Calculated properties

- (112) LaNi2Sn2 surface (P4/nmm, no. 129): r²SCAN (remark: on (112), nearest to Ni) dissociative chemisorption energy of CH4 with fragments on neighbouring sites at the r²SCAN level -0.23 eV
- MoS2: monolayer MoS2 with 1 Cl and 1 H added, and 1 S removed, structure 6065c4: r²SCAN net change in energy since the start -0.76 eV
- Gd2Ni2Al (Immm, no. 71): r²SCAN volume per atom 19 Å³/atom
- ZrW2 (Fd-3m): GGA-PBE volume per atom 19 Å³/atom; vs expt.: volume = 18.40 Å³/atom (diffraction)
- KMo2As2 (I4/mmm), no spin: r²SCAN+rVV10 calculated density 5.79 g/cc, E_coh per atom 4.18 eV/atom, total DOS at the Fermi energy 0.139 per eV per atom
- (10-11) TiRe4OsN2 surface (P-6m2, no. 187): r²SCAN surface energy γ 3.5 J/m^2
- CuAlS2 doped to 10^18 cm⁻³ with zinc and prepared at a growth temperature of 400 °C, a copper share of 1 and an anion share of 1: VASP (PBEsol) acceptor ionization energy 0.215 eV, supersaturation expressed as a chemical potential difference -0.364 eV
- (0001) Ti4As5 surface (P-3m1, no. 164): r²SCAN work function Φ 5.5 eV
- βII-Li3VO4: r²SCAN electron self-trapping energy 0.94 eV, electron polaron level depth (E_CBM − ε_pol) 1.98 eV
- (01-11) Ag3Cd2 surface (P-3m1, no. 164): r²SCAN work function Φ 4.2 eV
- CaCuAs (P63/mmc, no. 194): r²SCAN+rVV10 ΔH_f -0.9 eV/atom
- Li3(SO4)Br (P63mc, no. 186): r²SCAN volume per atom 13 Å³/atom
- LiBaCuGe (P21/m): GGA-PBE calculated bandgap energy 0.0 eV
- silicon containing 10^19.65 Ga atoms/cm³ and 10^16 P atoms/cm³, heat-treated at 600 °C following growth in a 10^−4 bar hydrogen ambient at 1200 °C: VASP (PBEsol) log₁₀ of the valence-band hole concentration in cm⁻³ 19.65, acceptor ionization energy 0.0362 eV, base-10 logarithm of the equilibrium solubility in cm⁻³ 20.35, supersaturation expressed as a chemical potential difference -0.258 eV
- inverse perovskite LiSrF3: r²SCAN calculated density 4.54 g/cc, E_compound − E_competing phases 43 meV/atom, E_coh per atom 4.97 eV/atom
- SrPd3 (Pm-3m, no. 221): GGA-PBE ΔH_f -0.3 eV/atom